First-principles data

formula  space group  system  theory  result  experimental value
Ru₇Ir₃  P6̄m2  Cu_Ru defect (site 1 of 4), doped with 4.76% copper  r2SCAN  a 2.708 Å; cell parameter along the c axis 21.54 Å; mean distance between the dopant and its 12 nearest neighbours 2.682 Å; atomic volume change ΔΩ/Ω_0 -0.296 %  -
SiO2  P212121  -  PBEsol  a 7.016 Å; lattice parameter b 7.115 Å; cell parameter along the c axis 7.115 Å  a = 7.09, b = 7.22, c = 7.3 Å (diffraction, on the paper's own axes)
Mg₃BN₃  P4/mmm  -  r2SCAN  a 3.085 Å; cell parameter along the c axis 7.839 Å  -
La₂PdAu₃Ge₄  C222  -  PBEsol  a 6.196 Å; lattice parameter b 6.208 Å; cell parameter along the c axis 10.48 Å  -
Na2PbI4  Cmmm  Ag substituting for Pb, 1 in 4  r2SCAN  a 9.152 Å; lattice parameter b 12.87 Å; cell parameter along the c axis 4.563 Å; mean distance between the dopant and its 6 nearest neighbours 3.019 Å; atomic volume change ΔΩ/Ω_0 -1.894 %  -
Co₅Ga₆  C2/m  -  PBEsol  a 6.860 Å; lattice parameter b 12.01 Å; cell parameter along the c axis 4.011 Å  -
Zr₃Ta₄C₇  Cm  -  r2SCAN  a 5.584 Å; lattice parameter b 3.223 Å; cell parameter along the c axis 18.56 Å  -
ZrTaN₃  Pnma  Hf_Ta defect, substitution level 1/8  r2SCAN  a 5.748 Å; lattice parameter b 3.103 Å; cell parameter along the c axis 12.10 Å; mean distance between the dopant and its 7 nearest neighbours 2.231 Å; atomic volume change ΔΩ/Ω_0 0.605 %  -
K2NiF4-type Ca₂SiO₄  -  Lu_Ca defect, substitution level 1/10  r2SCAN  a 3.551 Å; cell parameter along the c axis 11.68 Å; mean distance between the dopant and its 9 nearest neighbours 2.422 Å; atomic volume change ΔΩ/Ω_0 -0.496 %  -
ordered PtS₀.₂₅Se₁.₇₅  P3m1  Rh_Pt defect (site 4 of 4), substitution level 1/12  r²SCAN+D3(BJ)  a 3.712 Å; cell parameter along the c axis 20.34 Å; mean distance between the dopant and its 6 nearest neighbours 2.481 Å; atomic volume change ΔΩ/Ω_0 -2.444 %  -
FrRbSb₃  Fmmm  -  r2SCAN  a 9.582 Å; lattice parameter b 11.28 Å; cell parameter along the c axis 17.85 Å  -
Co₂₁Ga₂B₆  Fm3̄m  P_B defect, substitution level 1/6  r2SCAN  a 10.49 Å; mean distance between the dopant and its 8 nearest neighbours 2.162 Å; atomic volume change ΔΩ/Ω_0 2.678 %  -
SrCu₃  R3̄m  -  r2SCAN  a 4.176 Å; cell parameter along the c axis 15.74 Å; crystal density 5.828 g/cc; ⟨d_NN⟩ 2.576 Å; shortest nearest-neighbor distance 2.438 Å  -
Rb₂TaSBr₅  I4mm  -  r2SCAN  a 7.379 Å; cell parameter along the c axis 10.82 Å; crystal density 4.417 g/cc; ⟨d_NN⟩ 2.759 Å; mean interatomic distance between rubidium and its 12 nearest neighbouring atoms 3.737 Å  -
ZrPtSi  Pnma  -  r2SCAN  a 6.630 Å; lattice parameter b 3.913 Å; cell parameter along the c axis 7.566 Å; crystal density 10.64 g/cc; ⟨d_NN⟩ 2.579 Å; mean interatomic distance between silicon and its 9 nearest neighbouring atoms 2.670 Å  a = 6.597, b = 3.902, c = 7.539 Å (quoted from experiment, on the paper's own axes)
Sr₅InGa₅  P6̄m2  -  PBEsol  a 5.764 Å; cell parameter along the c axis 10.38 Å  -